First-principles data

cubic MnPd2In (Fm-3m) (biaxially strained by -1.5% in the (001) plane) was studied in MACE-MPA-0 (machine-learned potential) (remark: without LO-TO splitting), where its ω_max(Γ) equals 164 cm-1.
Within DFT-LDA, Cd2ZnSeTe2 (I-4m2) (+3.6% shear strain between [001] and [100]) (remark: without LO-TO splitting) is found to have an ω_max(Γ) of 191 cm-1.
Within SevenNet-l3i5 (machine-learned potential), CaSn2O5 (C2/c) (remark: without LO-TO splitting) is found to have an ω_max(Γ) of 735 cm-1.
Within PET-MAD-S 1.6 (machine-learned potential), tetragonal CsBa2F5 (I4/mmm) (remark: without LO-TO splitting) is found to have an ω_max(Γ) of 317 cm-1.
BaCaAg2As2 (P-3m1) (-1% biaxial strain in the (11-20) plane) was studied in r2SCAN meta-GGA (remark: without LO-TO splitting), where its ω_max(Γ) equals 203 cm-1.
Within r2SCAN meta-GGA, HgTe (F-43m) (remark: without LO-TO splitting) is found to have an ω_max(Γ) of 100 cm-1. In the lab, HgTe (zinc blende, F-43m) shows a highest zone-centre phonon of 116 cm⁻¹ (film, 1.5 K, resonant Raman scattering).
Within MACE-MPA-0 (machine-learned potential), cubic HfPdCuGa (F-43m) (remark: without LO-TO splitting) is found to have an ω_max(Γ) of 159 cm-1.
Within DFT (PBEsol), scheelite strontium tungsten oxide (I41/a) ([110] axis strained uniaxially by +1.5%) (remark: without LO-TO splitting) is found to have an ω_max(Γ) of 913 cm-1. In the lab, unstrained SrWO4 (I41/a) shows a highest zone-centre phonon of 921 cm⁻¹ (room-temperature Raman scattering).
hexagonal YZrNi4Al2 (P-6m2) was studied in HSE06 hybrid DFT (remark: without LO-TO splitting), where its ω_max(Γ) equals 345 cm-1.
Within MACE-MPA-0 (machine-learned potential), orthorhombic Mg3CdO4 (Pmm2) (remark: without LO-TO splitting) is found to have an ω_max(Γ) of 562 cm-1.
orthorhombic Cu2ZnSiSe2Te2 (Fmm2) was studied in DFT (PBEsol) (remark: without LO-TO splitting), where its ω_max(Γ) equals 366 cm-1.
Within PET-OMAD-S (machine-learned potential), rhombohedral InAl3As2Sb2 (R3m) (biaxially strained by +3% in the (0001) plane) (remark: without LO-TO splitting) is found to have an ω_max(Γ) of 346 cm-1.
Within r2SCAN meta-GGA, InGa3P3Sb (P3m1) (at 1 GPa) (remark: without LO-TO splitting) is found to have an ω_max(Γ) of 371 cm-1.
Within PET-OMat-S (machine-learned potential), Hg7S3SeTe3 (R3m) (remark: without LO-TO splitting) is found to have an ω_max(Γ) of 251 cm-1.
Zr2Pt2GaAs (I-42d) was studied in r2SCAN meta-GGA (remark: without LO-TO splitting), where its ω_max(Γ) equals 240 cm-1.
Within rev-vdW-DF2, 1T-tantalum(IV) selenide (remark: without LO-TO splitting) is found to have an ω_max(Γ) of 260 cm-1.
Within PET-MAD-S 1.6 (machine-learned potential), rhombohedral ScAgSSe (R3m) (remark: without LO-TO splitting) is found to have an ω_max(Γ) of 342 cm-1.
Within DFT (PBEsol), trigonal BaAl2C2 (P-3m1) (remark: without LO-TO splitting) is found to have an ω_max(Γ) of 540 cm-1.
orthorhombic Al3GaN2As2 (Amm2) was studied in PET-OMAD-S (machine-learned potential) (remark: without LO-TO splitting), where its ω_max(Γ) equals 556 cm-1.
orthorhombic Be4Se3O (Amm2) was studied in r2SCAN meta-GGA (remark: without LO-TO splitting), where its ω_max(Γ) equals 649 cm-1.
half-Heusler TiPtGe (F-43m) (+2% axial strain along [001] at fixed cross-section) was studied in SOGGA11 (remark: without LO-TO splitting), where its ω_max(Γ) equals 241 cm-1.
half-Heusler YPdSb was studied in r2SCAN meta-GGA (remark: without LO-TO splitting), where its ω_max(Γ) equals 175 cm-1.
Within DFT (PBEsol), Mg6SiAl (P4/mmm) (remark: without LO-TO splitting) is found to have an ω_max(Γ) of 282 cm-1.
orthorhombic GaAl4PAs4 (Imm2) was studied in HSE06 hybrid DFT (remark: without LO-TO splitting), where its ω_max(Γ) equals 433 cm-1.
Within DFT (PBEsol), rhombohedral Ba2SeTe (R-3m) (remark: without LO-TO splitting) is found to have an ω_max(Γ) of 121 cm-1.
Within optB88-vdW, tetragonal CaHfN2 (P4/nmm) (remark: without LO-TO splitting) is found to have an ω_max(Γ) of 743 cm-1.
rutile molybdenum(IV) oxide (P42/mnm) (shear strain of +2.4% between the [110] and [001] directions) was studied in SevenNet-l3i5 (machine-learned potential) (remark: without LO-TO splitting), where its ω_max(Γ) equals 819 cm-1. Experiment gives MoO2 (monoclinic, P21/c) a highest zone-centre phonon of 740 cm⁻¹ (film, Raman spectroscopy).
WMoSn (I4/mmm) was studied in DFT (PBEsol) (remark: without LO-TO splitting), where its ω_max(Γ) equals 250 cm-1.
Within HSE06+D3, Hf2ZrS3Se3 (P3m1) (at 2 GPa) (remark: without LO-TO splitting) is found to have an ω_max(Γ) of 345 cm-1.
Within r2SCAN meta-GGA, tetragonal MgTi2Cr (P4/mmm) (remark: without LO-TO splitting) is found to have an ω_max(Γ) of 310 cm-1.
Within DFT (PBEsol), tetragonal LiCd2GaS4 (I-42m) (remark: without LO-TO splitting) is found to have an ω_max(Γ) of 347 cm-1.
Within r2SCAN meta-GGA, Rb2InBiI6 (R3) (at 1 GPa) (remark: without LO-TO splitting) is found to have an ω_max(Γ) of 117 cm-1.